Computed values

BiS3Sb [Immm], pressurized to 2 GPa | r2SCAN+D3(BJ) | computed energy gap: 0.00 eV
Ge4SSe7 [C2] | HSE06@PBE | computed energy gap: 2.59 eV
CuAu-ordered Ga2AsSb [P-4m2] | r²SCAN | K0: 62 GPa
lithium bismuthate (LiBiO3) [C2/m] | MACE-MPA-0 (machine-learned potential) (remark: without LO-TO splitting) | top zone-centre optical mode: 572 1/cm
cadmium(II) selenide (CdSe) [Fm-3m], under uniaxial strain of +2.4% in the [111] direction | SCAN | energy difference ΔE with respect to the unstrained lattice: 3.352 meV/atom | applied uniaxial stress (σ > 0 for tension): 2.171 GPa
wurtzite zinc monoselenide, +0.75% biaxial strain parallel to (0001) | GGA-PBEsol | volume per atom: 22.7 Å^3/atom [lab value: unstrained ZnSe (P63mc): volume = 22.39 Å³/atom (diffraction)]
B2 MnNi [Pm-3m] | GGA-PBE | net spin moment: 2.18 μB/atom
GeSiO4 [Pmn21] | GGA-PBEsol | E_f: -2.28 eV/atom
2H-tungsten(IV) selenide [P63/mmc], pressurized to 6 GPa | PBE+D3(BJ) (remark: without LO-TO splitting) | top zone-centre optical mode: 317 1/cm [lab value: WSe2 (P63/mmc) at ambient pressure: highest zone-centre phonon = 310 cm⁻¹ (resonant Raman scattering)]
HfN2Ti [P-6m2] | GGA-PBE (remark: doubtful) | average Fermi velocity: 3.972 10⁵ m/s
zinc-blende BP [F-43m], +2.4% biaxial strain in the (001) plane | GLLB-SC | computed minimum direct band gap: 3.515 eV [lab value: BP (F-43m): smallest direct gap = 4.25 eV (film, photo- and electroreflectance)]
AgInCr2O8 [I-4], -0.8% biaxial strain in the (001) plane | PET-OMAD-S (machine-learned potential) | energy difference ΔE with respect to the unstrained lattice: 0.683 meV/atom | average in-plane stress (tensile positive): -1.223 GPa
Ga2Al2N3P [Pm] | GGA-PBEsol (remark: doubtful: the gap is so narrow that the bands may be inverted) | hole effective mass (harmonic mean over directions): 0.333 m_e
InScAl2O6 [P21/c], +0.5% biaxial strain in the (001) plane | GGA-PBE | energy difference ΔE with respect to the unstrained lattice: 0.421 meV/atom | average in-plane stress (tensile positive): 1.198 GPa
MnZn4 [Im-3m], under uniaxial strain of +2% in the [001] direction | revTPSS (remark: not the ground state; doubtful) | DOS within ~0.4 eV of EF: 0.732 states/eV per atom
Ge3Sn5 [P-43m] | GGA-PBEsol | D_calc: 5.582 g cm⁻³ | mean distance to the closest neighbouring atom: 2.683 Å | lattice constant a: 6.226 Å | mean distance d_avg of the 4 nearest atoms from the Sn site: 2.714 Å
AlB3N4 [C2/m] | PBE+D3(BJ) | volume per atom: 9.7 Å^3/atom
GeSc2Se2Te2 [I-4m2], under uniaxial strain of +2% in the [100] direction | GGA-PBEsol | volume per atom: 26.0 Å^3/atom
NaTl-type CdLi [Fd-3m] | GGA-PBEsol | lattice constant a: 6.612 Å | D_calc: 5.484 g cm⁻³ | mean distance to the closest neighbouring atom: 2.863 Å [lab value: a = 6.701 Å (NaTl type (B32))]
AlCo [C2/m] | r²SCAN | DOS within ~0.2 eV of EF: 0.716 states/eV per atom | spin polarization around the Fermi energy: -45.92 % | highest spin moment of any atom: 1.298 μB
Mn3Fe3Sn2 [P-6m2] | AM05 | net spin moment: 1.54 μB/atom
Ga7P2As5 [R3m], on the lattice of In7P2As5 | r²SCAN | computed energy gap: 0.00 eV
AlAs3Ga2 [P3m1] | LDA (VWN) | effective mass of electrons: 0.04 m_e
niobium(IV) oxide (NbO2) [C2/m] | GGA-PBEsol (remark: doubtful: the average over energy may be far from the value at the Fermi level itself, and can even change the other way) | DOS within ~0.4 eV of EF: 0.310 states/eV per atom
Ge2NiSi2Zr [C2] | PET-OMat-S (machine-learned potential) (remark: without LO-TO splitting) | top zone-centre optical mode: 388 1/cm
Cd2SSe [P-4m2], +3% biaxial strain parallel to (001) | GGA-PBEsol | lowest zone-center optical phonon frequency (negative if imaginary): 46.73 1/cm
Ge3N8Si3 [R3] | HSE06@PBE | computed minimum direct band gap: 4.705 eV
Al2CoPt [P4/mmm], -1% biaxial strain parallel to (001) | r²SCAN | DOS within ~0.2 eV of EF: 0.289 states/eV per atom | average Fermi velocity: 7.557 10⁵ m/s | spin polarization around the Fermi energy: 18.65 % | highest spin moment of any atom: 1.029 μB
Pb2CGe [P3m1] | MACE-MPA-0 (machine-learned potential) | K0: 50 GPa
3C-carborundum [F-43m] | PET-MAD-S 1.6 (machine-learned potential) | VRH shear modulus G: 172.2 GPa | Hill Young's modulus EH: 403.2 GPa | E − E(P63mc): -2.56 meV/atom | Poisson's ratio (Hill): 0.171 | Vickers hardness (empirical model): 26.01 GPa | longitudinal acoustic velocity (polycrystalline average): 11.61 km s⁻¹ [lab value: shear modulus = 192 GPa (zinc blende (3C, beta), quoted earlier experiment), Young's modulus = 410 GPa (beta, ceramic, sintered), Poisson's ratio = 0.192 (β, ZnS type), microindentation hardness = 2500 kgf/mm² (β, cubic), longitudinal speed of sound = 11.2 km/s (cubic)]
MgO2Zn [P3m1], +0.8% biaxial strain parallel to (0001) | GGA-PBE | out-of-plane strain normal to (0001): -0.846 %
Co2GeSi [P21], -2.4% biaxial strain in the (100) plane | PET-OMAD-S (machine-learned potential) | energy difference ΔE with respect to the unstrained lattice: 14.53 meV/atom | average in-plane stress (tensile positive): -8.951 GPa